First-principles data

| formula | symmetry | method | cell volume per atom [Å3/atom] | experiment |
|---|---|---|---|---|
| K12BiNb3O16 | R3m | DFT (r2SCAN) | 16.6 | - |
| NiGeTeO6 | P312 | hybrid DFT (HSE06) | 10.6 | - |
| WRh4Zn3 | P4/mmm | DFT (r2SCAN) | 13.7 | - |
| Be1 F4 Zn1 | No. 62 | DFT (r2SCAN) | 11.2 | - |
| Ag1 As1 O4 Sr1 | No. 63 | DFT (r2SCAN) | 15.2 | - |
| AlTe | P63/mmc | HSE06+D3 | 29.5 | - |
| Ba2LuH3O2 | Cccm | DFT (r2SCAN) | 16.6 | - |
| Nb2 Ru2 Ti3 | No. 166 | DFT (r2SCAN) | 15.7 | - |
| Mg1 N2 O2 P1 Y1 | No. 62 | DFT (r2SCAN) | 12.2 | - |
| BaHfAs2 | R-3m | DFT (r2SCAN) | 26.6 | - |
| Mg3(PO4)2 | Cmce | hybrid DFT (HSE06) | 9.9 | Mg3(PO4)2 (P21/c): volume = 10.99 Å³/atom (diffraction) |
| Ca1 Ni1 Si1 | No. 62 | DFT (r2SCAN) | 16.9 | - |
| Bi2 O12 Pb1 Si3 Sr2 | No. 2 | DFT (r2SCAN) | 14.9 | - |
| Cu1 Pt1 | No. 194 | revTPSS | 13.4 | - |
| C4 Sc4 Ta1 | No. 166 | DFT (r2SCAN) | 14.2 | - |
| O48 Si23 Sn1 | No. 12 | r²SCAN0 | 7.8 | - |
| F2 O3 Ti2 | No. 65 | DFT (r2SCAN) | 12.7 | - |
| Sc5Zr3 | Amm2 | DFT (r2SCAN) | 24.1 | - |
| Al2 Cs1 La3 Si2 Te2 | No. 166 | r²SCAN+rVV10 | 29.7 | - |
| Ag4 Au1 O32 Ru3 S8 | No. 2 | DFT (r2SCAN) | 13.1 | - |
| O12 S1 Te3 | No. 2 | r²SCAN+D4 | 12.1 | - |
| Ca1 Ni1 O6 Sm2 | No. 14 | DFT (r2SCAN) | 12.2 | - |
| SrLaCu4 | P6/mmm | DFT (r2SCAN) | 21.5 | - |
| Cd1 Er2 S4 | No. 227 | DFT (r2SCAN) | 24.7 | volume = 24.42 Å³/atom (diffraction) |